DFT results

chalcopyrite BeN2Si, +1.5% biaxial strain in the (100) plane by r²SCAN → mean atomic volume 8.5 Å3/atom; vs measured: unstrained BeN2Si (Pna21): volume 8.36 Å³/atom (diffraction)
As2CdRb2Sr in P-4m2, no. 115 by MN15-L → m_e* 0.12 m0
CdCN2 in R-3m by WC → calculated band gap 2.28 eV
I6InLaRb2 in R3, no. 146, at 1 GPa by mBEEF → mean atomic volume 48.5 Å3/atom